First-principles data

S1 Se2 [No. 1] was studied in PET-OMAD-S (machine-learned potential) (remark: doubtful: it includes the strain energy of another functional's geometry), where its energy of mixing from Se and S in the P3121 structure equals 26.58 meV/atom.
Within PBEsol, a neutral Sb-on-Fe antisite in FeNi6Sb [P4/mmm] (32-atom cell) is found to have a mean outward shift of the defect site's first shell of neighbours of 0.069 Å and a largest shift of a host atom of 0.078 Å.
The neutral point defect H_i in Hf3 S1 Se5 [No. 156] (36 atoms per supercell, pure elements as reference) was studied in r2SCAN+D3(BJ), where its defect formation energy equals 1.0 eV.
Within PBEsol, a (100) thin film of protactinium diantimonide (~9 Å thick, outermost Sb replaced by Pb) (remark: doubtful) is found to have a net moment of 0.2 μB/atom.
the (100) Ge1 Pd2 Sn1 surface [No. 31] (7.1-Å-thick slab) was studied in LDA, where its work function equals 4.7 eV.
Experiment gives bulk Bi2S3 (orthorhombic, Pnma) a band gap of 1.3 eV. Within rev-vdW-DF2, a nanosheet of bismuth sulphide [No. 166] (thickness of 2 layers) is found to have a calculated band gap of 0.7 eV.
Within optB86b-vdW, TiWSi4 [F222] is found to have a calculated band gap of 0.0 eV.
Within r2SCAN, a (010) thin film of iron monoboride (~7 Å thick, outermost Fe replaced by Co) is found to have a net moment of 0.8 μB/atom.
A nanosheet of β-H2CoO2 (thickness of 2 layers) was studied in r2SCAN+rVV10 (remark: doubtful: the average over energy may be far from the value at the Fermi level itself, and can even change the other way), where its density of states within about 0.2 eV of the Fermi level equals 0.984 states/eV per atom.
Within PBEsol, the (110) surface of RuNi [P4/mmm] (16.5 Å film) (remark: doubtful: it includes the strain energy of another functional's geometry) is found to have a surface energy of 2.9 J/m2.
Within optB88-vdW, the (11-20) Al4 Cu1 Pt1 surface [No. 166] (8.2-Å-thick slab) is found to have a density of states within about 0.2 eV of the Fermi level of 0.407 states/eV per atom.
The neutral point defect v_Ge in Cu2 Ge2 Sr1 [No. 139] (periodic cell with 25 atoms) was studied in PBE, where its density of states within about 0.4 eV of the Fermi level equals 0.364 states/eV per atom.